First-principles data

formula	symmetry	system	theory	remark	result	expt.
Ba2Mg3In5	P-4m2	-	r²SCAN	-	enthalpy of formation -0.5 eV atom⁻¹	-
rock-salt CaO	Fm-3m	(100) surface	HSE06, as a correction to r2SCAN+rVV10	-	HSE06 ionization potential 4.98 eV; HSE06 electron affinity -0.33 eV	CaO (Fm-3m): electron affinity 0.8 eV (approximate)
BaY2PdO5	P4/mbm	-	r²SCAN	-	G 69 GPa; Young modulus 180 GPa	-
Na4TeO5	P-1	-	r2SCANh	-	V/N 12 Å³ per atom	volume 11.88 Å³/atom (diffraction)
Li5As4	C2/m	N at an interstitial site	r²SCAN	-	E_b of one added N atom -0.95 eV; V(host + one N atom) − V(host) 1.2 Å³; net spin moment change of the simulation cell after inserting one nitrogen atom 0.00 Bohr magnetons	-
InGa2As3	Cc	(010)-oriented surface	r²SCAN	-	non-dissociative H2 adsorption energy with the r2SCAN functional -0.05 eV	-
BaAg	Pnma	-	RPBE	relaxed again to a volume 9% larger than its try's	RPBE ΔE_ads(*N) 0.35 eV	-
Zr2IrAl3	P6_3/mmc	-	r²SCAN	-	enthalpy of formation -0.8 eV atom⁻¹	-
chalcopyrite MgSnAs2	I-42d	-	r²SCAN	-	electronic contribution to the dielectric constant from r2SCAN 9.64	-
LiB6C	Amm2	-	HSE	-	calculated band gap E_g 2.0 eV	-
Ti2Ni3Rh3	Pmmm	-	r²SCAN	-	G 114 GPa; Young modulus 293 GPa	-
La2Mo2O9	P1	(010)-oriented surface	r2SCAN+rVV10	-	specific surface energy 0.7 J/m2	-